Calculated properties

Task: estimate the DFT-PBE result for ZnCdMg$_2$S$_4$ (space group Cm).
Answer: mean distance between the sulfur site and the 4 closest atoms 2.467 Å

Q: What does mBJ give for InAlAg$_2$Te$_4$ (space group I-4)?
A: The m$_h$* (harmonic average over directions) is 0.387 mₑ.

Task: estimate the DFT-PBEsol result for WAs (space group I4$_1$md) (keeping the TaAs lattice).
Answer: K$_0$ 164 GPa

Q: What does PET-MAD-S 1.6+D3(BJ) (machine-learned potential) give for beta-Si3N4 (space group P63/m) (started as P63)?
A: The cell volume per atom is 10 Å3/atom.
As measured, it has a volume of 10.39 Å³/atom (150 K, diffraction).

Q: What does PET-OMAD-S+D3(BJ) (machine-learned potential) give for GaB$_2$AsSb$_2$ (space group Imm2) (remark: without LO-TO splitting)?
A: The highest-frequency Γ mode without LO–TO splitting is 632 1/cm.

Task: estimate the hybrid DFT (HSE06) result for a 2D form of MoWS$_2$Se$_2$ (uniaxial Δa/a$_0$ = +3.2%, with a the shortest lattice vector).
Answer: theoretical energy gap 1.9 eV

Q: What does DFT-PBEsol give for Zn$_2$MgTe$_3$ (space group P3m1)?
A: The cell volume per atom is 30 Å3/atom.

Q: What does DFT-PBEsol give for SnSi$_5$C$_6$ (space group P3m1)?
A: The m$_h$* (harmonic average over directions) is 0.609 mₑ, the arithmetic mean of the Voigt and Reuss shear moduli is 157.5 GPa, the modulus of elasticity (Hill average) is 374.8 GPa, the elastic constant C$_{11}$ is 428.7 GPa and the elastic constant C$_{12}$ is 105.6 GPa.

Q: What does PET-OMat-S (machine-learned potential) give for Si$_2$GeSn (space group P-4m2) (biaxially strained by -2.4% in the (001) plane)?
A: The lowest optical phonon frequency at Γ (imaginary shown as negative) is 74.01 1/cm.

Q: What does DFT-PBE give for GeSiO4 (space group P21) (+1.5% biaxial strain in the (001) plane)?
A: The cell volume per atom is 16 Å3/atom.

Q: What does DFT (LDA) give for Ge$_2$ScGaS$_5$ (space group P3m1) (remark: doubtful: the gap is so narrow that the bands may be crossed or inverted)?
A: The theoretical energy gap is 0.0 eV.

Task: estimate the DFT-PBE result for SnZrSr$_2$O$_6$ (space group P4/mmm).
Answer: electron effective mass 0.31 mₑ

Task: estimate the HSE06@PBE result for Cs3AuTe (space group P63/mmc) (at 4 GPa).
Answer: theoretical direct band gap 0.896 eV

Task: estimate the GW (G0W0@PBE) result for GeTiO$_3$ (space group Pm-3m).
Answer: theoretical energy gap 3.2 eV

Task: estimate the DFT-PBE result for HfNbO4 (space group P-4m2).
Answer: ΔE$_f$ -2.9 eV/atom

Q: What does HSE06@PBE give for InYN$_2$ (space group P2$_1$/m)?
A: The theoretical energy gap is 1.6 eV.

Q: What does PBE+D3(BJ) give for WVS4 (space group P-6m2, hexagonal) (+1% [1-100] uniaxial strain)?
A: The magnetic moment per atom is 0.1 μ_B/atom.

Task: estimate the PET-OMat-S (machine-learned potential) result for Ni$_4$Co$_2$FeMn (space group Pmm2) (biaxially strained by +1% in the (010) plane).
Answer: E$_{strained}$ − E$_{unstrained}$ 1.294 meV/atom and avg. in-plane stress (+ = tension) 1.802 GPa

Q: What does WC give for TiGeO$_4$ (space group Pmmm)?
A: The m$_h$* (harmonic average over directions) is 1.625 mₑ.

Q: What does GW (G0W0@PBE) give for SnSSe (space group P6$_3$mc) (biaxially strained by +1.5% in the (0001) plane)?
A: The theoretical energy gap is 1.1 eV.
In experiments on SnSSe (alloy, P-3m1), the band gap is 1.59 eV (nanostructure, diffuse reflectance).

Task: estimate the DFT-PBEsol result for In5P3Bi2 (space group I-4m2) (on the lattice of In5P3Sb2).
Answer: elastic constant C$_{44}$ 18.37 GPa, Poisson's ratio (Hill) 0.359, longitudinal sound speed in the polycrystalline material 3.692 km s⁻¹, polycrystalline transverse sound velocity 1.729 km s⁻¹ and Debye temperature derived from elastic moduli 189.0 K

Task: estimate the DFT-PBEsol result for AsBrHg2 (space group P3m1).
Answer: cell volume per atom 27 Å3/atom

Task: estimate the PBE+D4 result for Zn$_2$Cd$_3$MgO$_6$ (space group P3m1) (ordered, space group P3m1, 12% unlike pairs) (remark: doubtful: it includes the strain energy of another functional's geometry).
Answer: ΔE$_f$ -1.4 eV/atom

Task: estimate the revPBE+D3(BJ) result for LiF$_2$H (space group R-3m) ((0001) biaxial strain, ε$_∥$ = +2%, ε$_⊥$ = 0).
Answer: theoretical direct band gap 8.363 eV

Task: estimate the DFT-PBEsol result for SnGeSi$_3$ (space group R3m) (biaxially strained by +2% in the (0001) plane).
Answer: (0001) out-of-plane strain -0.839 %

Task: estimate the DFT-PBE result for Ni$_3$Co$_9$V$_2$As$_7$ (space group P-6).
Answer: theoretical E$_{CBM}$ − E$_{VBM}$ over the mesh k-points only (may exceed the true E$_g$, taken as 0 if below 0.1 eV) 0.00 eV

Task: estimate the PBE+D3(BJ) result for orthorhombic tungsten ditelluride (uniaxially strained by -2% along [010]).
Answer: longest W–neighbour distance in the first coordination sphere 2.806 Å and mean transverse normal strain 0.753 %

Q: What does DFT (r2SCAN) give for KOs2S6 (space group Fd-3m)?
A: The cell length a is 11.96 Å, the theoretical density is 4.754 g/cm^3, the average nearest-neighbor distance is 2.459 Å, the min. K–1NN distance is 3.508 Å and the longest K–neighbour distance in the first coordination sphere is 3.508 Å.

Task: estimate the DFT-PBEsol result for Ge$_2$Au$_2$Te$_5$ (space group P-3m1) (ordered, space group P-3m1, 29% unlike pairs).
Answer: cell length a 4.145 Å, lattice constant c 14.98 Å, theoretical density 8.769 g/cm^3 and average nearest-neighbor distance 2.865 Å

Task: estimate the DFT-PBEsol result for Ni3Ag3Sn2 (space group Pmm2).
Answer: theoretical density 10.02 g/cm^3, average nearest-neighbor distance 2.661 Å, cell length a 4.412 Å, unit-cell parameter b 5.613 Å, lattice constant c 4.933 Å and mean distance between the silver site and the 12 closest atoms 2.807 Å

Task: estimate the PET-OMat-S (machine-learned potential) result for PdCo$_2$Fe$_3$ (space group P4/mmm).
Answer: arithmetic mean of the Voigt and Reuss shear moduli 68.65 GPa, modulus of elasticity (Hill average) 181.9 GPa, elastic constant C$_{11}$ 231.9 GPa, elastic constant C$_{12}$ 126.8 GPa, elastic constant C$_{13}$ 152.3 GPa and elastic constant C$_{33}$ 239.0 GPa

Task: estimate the AM05 result for Fe$_2$RuBiO$_6$ (space group R3).
Answer: cell volume per atom 11 Å3/atom